Simulation summary

[LDA] YInN2 in P4/mmm: elastic stiffness constant C44 = 109.0 GPa
[r²SCAN+SOC] Ba2ZrSnO6 in Fm-3m (remark: doubtful): harmonic mean of the directional hole effective masses = 1.232 m₀
[SCAN] TaWCSi in C2/m: mean density of states in a window of roughly ±0.2 eV centred on EF = 0.347 states/eV per atom
[AM05] YZn5 in P6/mmm: mean density of states in a window of roughly ±0.2 eV centred on EF = 0.318 states/eV per atom
[Stillinger-Weber (force field)] 4H-ZnS, -2.25% (0001) biaxial strain: lowest optical-branch frequency at the BZ center (negative for an imaginary mode) = 57.76 cm⁻¹
[r²SCAN] dhcp Al in P63/mmc: V/N = 16 Å3/atom [expt.: Al (Fm-3m): volume = 16.60 Å³/atom (diffraction)]
[PBE] Sc2TiAlO6 in P4/mmm: crystal density = 4.088 g/cm^3, average nearest-neighbour interatomic distance = 1.979 Å, lattice parameter a = 3.760 Å, lattice parameter c = 7.491 Å, ⟨dNN⟩ (Sc site, 12-fold coordination) = 2.661 Å
[r²SCAN] AuO2 in Fm-3m: mean density of states in a window of roughly ±0.2 eV centred on EF = 0.801 states/eV per atom, mean magnitude of the group velocity on the Fermi surface = 3.365 10⁵ m/s
[PBE] Ga4PSb3 in Amm2: lattice parameter a = 4.275 Å, lattice constant b = 8.554 Å, lattice parameter c = 12.09 Å, crystal density = 5.073 g/cm^3, average nearest-neighbour interatomic distance = 2.546 Å
[PBEsol] Al2PAs in P-4m2: bulk elastic modulus = 79 GPa
[PBE] CdInAlO4 in R3m (remark: doubtful: it includes the strain energy of another functional's geometry): ΔEf = -1.8 eV atom⁻¹
[LDA] FeCoMnNi in Pmmm, under uniaxial strain of +2% in the [100] direction, other dimensions fixed: magnetization M = 1.0 Bohr magnetons per atom [expt.: unstrained FeCoMnNi (fcc, Fm-3m): saturation moment per atom = 0.19 μB (as-cast, not at 0 K)]
[r²SCAN] Y3In2Al2GaN8 in Cm, uniaxial strain ε = -2.4% along [100]: me* = 0.53 m₀
[PBEsol] CdHgS2 in P3m1 (remark: without LO-TO splitting): maximum zone-center phonon frequency (no LO-TO splitting) = 291 cm⁻¹
[MACE-MPA-0 (machine-learned potential)] MgCdGa4O8 in F-43m, uniaxial strain ε = +2% along [110]: V/N = 11 Å3/atom
[PBE+D3(BJ)] HfVPtTe6 in P3m1, -0.75% biaxial strain in the (0001) plane: V/N = 26 Å3/atom
[PBE+D3(BJ)] In3PAs2 in P3m1: ΔEf = -0.2 eV atom⁻¹
[PET-OMat-S (machine-learned potential)] YInNi2O6 in R3: V/N = 11 Å3/atom
[PBEsol] Ca2MgCdN2I2 in Cmm2: ΔEf = -0.8 eV atom⁻¹
[LDA] NbTi2Ni2Si3 in Pm: computed energy gap = 0.0 eV
[PBEsol] Ga4SbAs2P in P-42m, +3% (001) biaxial strain: computed energy gap = 0.0 eV
[PBE] Hf2TiVO8 in C2/m, -1.6% (001) biaxial strain (remark: doubtful): mean density of states in a window of roughly ±0.4 eV centred on EF = 0.256 states/eV per atom, spin polarization around the Fermi energy = 98.50 %
[r²SCAN] A15 Ti3Ir in Pm-3n, -2% biaxial strain in the (111) plane: lattice parameter a = 4.989 Å, crystal density = 8.997 g/cm^3, average nearest-neighbour interatomic distance = 2.550 Å, shortest Ti–neighbor distance in the first coordination shell = 2.499 Å, distance from Ti to its farthest first-shell neighbor = 3.124 Å, ε⊥ (normal to the (111) plane) = 3.276 % [expt.: unstrained Ti3Ir (A15, Pm-3n): a = 5.009 Å]
[LDA] CdAuSb in P4/nmm: D(EF) = 0.289 states/eV per atom